Crystal  Symmetry  System  Method  Result  observed
Sc$_{4}$SiTe$_{3}$  P2/c  (121) face  r²SCAN  work function 3.5 eV  -
V$_{7}$ScO$_{19}$  P6$_{3}$mc  -  r²SCAN  volume 19 Å³/atom  -
SnAl$_{4}$O$_{8}$  C2/m  (20$\bar{1}$) face, on: cation  r²SCAN  adsorption energy of H2O on a metal or metalloid ion -1.02 eV; adsorption energy of NH3 on a metal or metalloid ion -1.22 eV; adsorption energy of H2O on a metal or metalloid ion less that of NH3 0.20 eV  -
thallium tetrathiophosphate  Pnma  (010) face  r²SCAN+rVV10  semilocal ionisation energy 5.09 eV; semilocal electron affinity 2.89 eV  -
Hf$_{4}$Y$_{3}$N$_{8}$  R$\bar{3}$m  -  r²SCAN  calculated band gap 0.0 eV  -
CdCaRb2F6  Pmc2_1, no. 26  -  DD-r²SCANH with spin-orbit coupling  calculated band gap 9.6 eV  -
PbZr$_{3}$B$_{5}$  P$\bar{6}$m2  -  r²SCAN  mean surface energy of the equilibrium shape 0.64 J/m²; share of the equilibrium shape on its main form of face 82 %; elongation of the equilibrium shape 1  -
PrClF$_{2}$  P2$_{1}$/m  ion: F, by: vacancy, directions: 1  r²SCAN+rVV10 (on a learned potential's structures, which DFT didn't relax again where its forces were small, with any size correction from that potential's own relaxations)  migration barrier for F by vacancies along the easiest path 0.11 eV  -
γ-CuI  F-43m  -  r²SCAN  volume 27 Å³/atom  volume = 29.08 Å³/atom (diffraction)
Y7CmSi8O28  P1  -  r²SCAN  calculated band gap 4.4 eV  -
AlBi7Si8O28  C2, no. 5  -  B3LYP  net magnetic moment 0.0 μB/atom  -
Be$_{2}$Li$_{6}$O$_{5}$  P$\bar{1}$  -  r²SCAN  energy above competing phases 29 meV/atom  -
GaMoW$_{2}$Si$_{5}$  C2  -  r²SCAN  volume 14 Å³/atom  -
ZnSiN2  Pmc21  interstitial Ag  the study of a defect (r²SCAN, against HSE06's band edges, with one trapped carrier's self-interaction removed)  defect's formation energy in mid-gap, under the growth that favours it 6.76 eV; mid-gap cost of interstitial Ag from its element 6.57 eV  -
V$_{6}$Hf$_{2}$Co$_{2}$TlNa$_{5}$O$_{24}$  C2  -  r²SCAN  shear modulus 35 GPa; Young's modulus 91 GPa  -
Li$_{31}$CmPO$_{8}$Cl$_{15}$  P4mm  -  r²SCAN  density 2.47 g/cm³; energy above competing phases 62 meV/atom; cohesive energy 3.71 eV/atom  -
NiMg$_{3}$Sr$_{4}$O$_{4}$  P$\bar{4}$m2  -  r²SCAN+rVV10  density 4.25 g/cm³; energy above competing phases 177 meV/atom; cohesive energy 4.35 eV/atom; states at Fermi level 0.26 per eV per atom  -
Hg$_{3}$Ra$_{5}$Sb  Cmmm  -  r²SCAN+D4  density 7.95 g/cm³  -
AlAsO4  P3121  -  DD-RSH-CAM with spin-orbit coupling  calculated band gap 9.3 eV  -
germanium disulfide  P4$_{2}$/nmc  -  r²SCAN+rVV10  density 3.42 g/cm³; energy above competing phases 26 meV/atom; cohesive energy 3.76 eV/atom  GeS2 (orthorhombic, Fdd2): density = 2.94 g/cm³ (287 K); GeS2 (phase not stated): cohesive energy = 3.63 eV per atom (heats of formation)
CuMg13HfTaMo4N20  P21  (100) surface  r²SCAN  surface energy 1.2 J/m2  -
Cs$_{2}$Ge$_{2}$SiO$_{7}$  P1  -  r²SCAN+rVV10  density 4.18 g/cm³; cohesive energy 5.07 eV/atom  -
Ga$_{2}$Be$_{4}$Th$_{5}$Si$_{5}$  P3m1  -  r²SCAN  volume 20 Å³/atom  -
Nb$_{2}$GeB$_{2}$  Pmmn  -  r²SCAN  bulk modulus 222 GPa  -